Calculated properties

| Crystal | Space group | Case | Theory | Remark | Result | expt. |
|---|---|---|---|---|---|---|
| Co3Ru2Br12 (cobalt ruthenium bromide) | P31m | - | r²SCAN+U | the magnetic order is undecided | site magnetic moment (max.) 2.67 μB; saturation magnetic polarisation Js 0.17 T; magnitude of the spin polarisation P at the Fermi energy 100 %; energy advantage of parallel spin alignment over the best alternative arrangement -1 meV per magnetic atom | - |
| Tl2Sn2S5 (thallium tin sulfide) | C2/c | - | r2SCAN | - | formation energy per atom -0.50 eV per atom | - |
| Cs3InH6 (cesium indium hydride) | I4/m | - | r2SCAN | - | formation energy per atom -0.19 eV per atom | - |
| VNi2 | Cmcm | - | r2SCAN | - | site magnetic moment (max.) 0.60 μB; saturation magnetic polarisation Js 0.00 T; magnitude of the spin polarisation P at the Fermi energy 0.0 %; energy advantage of parallel spin alignment over the best alternative arrangement -10 meV per magnetic atom | - |
| K2Cu3Mn3O12 (potassium copper manganese oxide) | P2 | - | r²SCAN+U | the magnetic order is undecided | site magnetic moment (max.) 2.66 μB; saturation magnetic polarisation Js 0.17 T | - |
| Cs2LiLaSb2 (cesium lithium lanthanum antimonide) | P-4m2 | - | r2SCAN | - | theoretical density 4.34 g/cm^3; E_compound − E_competing phases 6 meV/atom; atomisation energy per atom 2.91 eV per atom | - |
| Cs2Pb3S4 (cesium lead sulfide) | Ibam | - | HSE06 | - | theoretical Eg 1.66 eV | - |
| Cr4O5(OH)3 | Cm | - | r²SCAN+U | - | mean atomic volume 8.2 Å³ per atom | - |
| Ca3NH | P3m1 | - | r2SCAN | - | theoretical density 2.17 g/cm^3; E_compound − E_competing phases 78 meV/atom; atomisation energy per atom 3.36 eV per atom; density of states at the Fermi level 0.16 per eV per atom | - |
| Mn3CoAs2 | P4/nmm | - | r2SCAN | - | site magnetic moment (max.) 3.88 μB; saturation magnetic polarisation Js 0.55 T; magnitude of the spin polarisation P at the Fermi energy 25 %; energy advantage of parallel spin alignment over the best alternative arrangement -88 meV per magnetic atom | - |
| Ba3Si4H2 | P42/mnm | - | r2SCAN | - | net spin moment 0.00 Bohr magnetons per atom | - |
| Tl2NiCrCl6 | P4/mmm | - | r²SCAN+U | - | site magnetic moment (max.) 3.45 μB; saturation magnetic polarisation Js 0.10 T; magnitude of the spin polarisation P at the Fermi energy 100 %; energy advantage of parallel spin alignment over the best alternative arrangement -15 meV per magnetic atom | - |
| KAlS2 (potassium aluminum sulfide) | C2/c | spin polarisation off | PBE | - | theoretical density 1.92 g/cm^3; atomisation energy per atom 3.91 eV per atom | - |
| Eu-Zn-Sn compound EuZnSn | Imm2 | - | r²SCAN+rVV10 | - | formation energy per atom -0.60 eV per atom | - |
| GaPO4 | I-4 | - | PBE | - | theoretical Eg 4.66 eV | GaPO4 (P3121): band gap 7.1 eV |
| Cs3Tl2Cd2F13 | I4/mmm | - | r2SCAN | - | mean atomic volume 16.8 Å³ per atom | - |
| Rb2NaLuF6 | Fm-3m | - | r2SCAN | - | theoretical density 4.77 g/cm^3; E_compound − E_competing phases -32 meV/atom; atomisation energy per atom 4.79 eV per atom | - |
| VCrNiAl7 | I4/mmm | no spin | r2SCAN | - | shear modulus G 98 GPa; Young's modulus 239 GPa | - |
| LiEuCl3 (lithium europium chloride) | Pnma | - | r2SCAN | the magnetic order is undecided | net spin moment 1.40 Bohr magnetons per atom | - |
| Ca2HgSb2 (calcium mercury antimonide) | Cmc21 | - | HSE06 | - | mean atomic volume 29.7 Å³ per atom | - |
| Mg2NiFeO4 (magnesium nickel iron oxide) | Imma | - | r²SCAN+U | - | theoretical density 4.96 g/cm^3; E_compound − E_competing phases 45 meV/atom | - |
| FeMoO(PO4) | C2/c | - | r2SCAN | - | site magnetic moment (max.) 3.46 μB; saturation magnetic polarisation Js 0.00 T; energy advantage of parallel spin alignment over the best alternative arrangement -58 meV per magnetic atom | - |
| Ba3Dy2O6 (barium dysprosium oxide) | R-3c | - | HSE06 | 4f levels left out | theoretical Eg 4.95 eV | - |
| Mg8Mn2Ge5 (magnesium manganese germanide) | I4/m | - | r²SCAN+rVV10 | - | mean atomic volume 20.6 Å³ per atom | - |